First-principles data

Calculations on InGeTe3 in P21/m with HSE yield a calculated band-gap energy of 0.00 eV.

With r2SCAN+SOC, we obtain for neutral antisite copper on the zirconium sublattice (Cu_Zr) in Cu₄AuZr in #216 (24-atom supercell, referenced to the pure elements) a defect formation energy of 2.53 eV.

With r2SCAN+rVV10, we obtain for a (110)-oriented surface of GaNiV in #107 (11.3 Å slab) a surface energy of 2.24 J m-2.

With HISS+SOC, we obtain for S substituting for Se (site 2 of 3) in a sheet of Hf2PtSe3Te3 (1 in 9) an electron affinity of 4.29 eV.

With r²SCAN, we obtain for Cu4Al3GaTe8 in C2 (remark: doubtful) an electron band mass of 0.16 m_e.

Calculations on a zinc dopant on an aluminum site (Zn_Al) in AlPt₅Mg₄ in #123 (1 in every 4 substituted) with GGA-PBEsol yield a ΔE_sub of 0.90 eV.

With r²SCAN, we obtain for the (10-10) surface of In3Sb2 in P-3m1 (8.5 Å film) a surface energy of 0.40 J m-2.

With HSE, we obtain for a (110)-oriented surface of RbClF in #139 (8.4 Å slab) an average nearest-neighbor distance ⟨dNN⟩ of 2.420 Å, a film thickness t from the outermost nuclear positions of 5.993 Å and a shortest interatomic distance of 2.025 Å.

Calculations on a (11-20)-oriented surface of AlAgSe₂ in #166 (7.4 Å slab) with r²SCAN yield a surface energy of 0.18 J m-2.

With HSE06+D3(BJ), we obtain for P substituting for S (site 2 of 4) in Nb2MoVS8 in P-6m2 (1 in 24) an electronic density of states near the Fermi level (within about 0.4 eV) of 0.200 states/eV per atom, a spin polarization P close to the Fermi level of -36.64 % and a maximum atom-resolved spin moment of 1.083 μB.

Calculations on NiMnCuGeO₆ in #146 with r²SCAN (remark: not the ground state; doubtful) yield a ΔH_mix relative to CuNi₂GeO₆ (R3) and CuMn₂GeO₆ (R3) of -62.04 meV per atom.

With GGA-PBEsol, we obtain for Ga₂Y₄O in #11 a calculated band-gap energy of 0.00 eV.

Calculations on a (11-20)-oriented surface of GaBAs₂ in #156 (11.0 Å slab) with HSE yield a calculated smallest direct gap of 1.505 eV.

Calculations on a barium dopant on a strontium site (Ba_Sr) in SnSrO₃ in #74 (1 in every 6 substituted) with GGA-PBEsol yield a ΔE_sub of 0.11 eV.

Calculations on the (110) surface of Ti3FeN in Cmcm (8.6 Å film) with GGA-PBEsol yield a surface energy of 2.51 J m-2.

Calculations on a neutral barium vacancy (V_Ba) in double perovskite IrLuBa₂O₆ (30-site supercell) with r2SCAN+rVV10 yield an electronic density of states near the Fermi level (within about 0.4 eV) of 0.203 states/eV per atom, a spin polarization P close to the Fermi level of -76.83 %, a total spin magnetic moment of the cell of 8 μB and a maximum atom-resolved spin moment of 1.194 μB.

Calculations on Al₃Ru₂Mg in #123 with SG4 yield an electronic density of states near the Fermi level (within about 0.2 eV) of 0.223 states/eV per atom.

With SevenNet-l3i5 (machine-learned potential), we obtain for titanite-type AlCaSiO₄F a modulus of rigidity (Hill average) of 72.84 GPa, a VRH-averaged elastic modulus E of 180.6 GPa, a VRH Poisson's ratio of 0.240, a polycrystalline longitudinal elastic wave velocity vl of 8.007 km/s, a vt (polycrystal) of 4.684 km/s and a Debye temperature from elastic constants of 692.4 K.

With rMS-RPBEl, we obtain for L12 Pt₃Mn an electronic density of states near the Fermi level (within about 0.4 eV) of 0.716 states/eV per atom, a spin polarization P close to the Fermi level of 25.40 % and a maximum atom-resolved spin moment of 3.905 μB. As measured, Pt3Mn (Pm-3m) has an ordered moment of 3.6 μB (for Mn, 77 K, neutron diffraction with magnetization).

With r²SCAN, we obtain for CeRuSi3 in I4mm an a of 4.174 Å, a lattice constant c of 9.945 Å, a density of 6.239 g/cc, an average nearest-neighbor distance ⟨dNN⟩ of 2.479 Å and a shortest interatomic distance of 2.331 Å. In experiments on it, a = 4.216 Å (single crystal, 300 K, single-crystal X-ray diffraction).

With HSE, we obtain for a (010) surface slab of Zn₂AuCa (thickness: approx. 10 Å, indexing: ordered cell) a calculated band-gap energy of 0.00 eV.

Calculations on a (010)-oriented surface of Cd₂CaCs₂S₄ in #12 (4.2 Å slab) with DFT-LDA (remark: doubtful: it includes the strain energy of another functional's geometry) yield a surface energy of 0.55 J m-2.

With GGA-PBEsol, we obtain for a (010)-oriented surface of PtCaSi in #62 (4.3 Å slab) a work function Φ of 2.91 eV.

Calculations on B substituting for Al (site 3 of 3) in In4GaAl3P8 in Pm (1 in 6) with GGA-PBEsol yield a calculated maximum gap around the Fermi energy of 0.580 eV and a calculated energy gap between occupied and unoccupied states of 0.580 eV.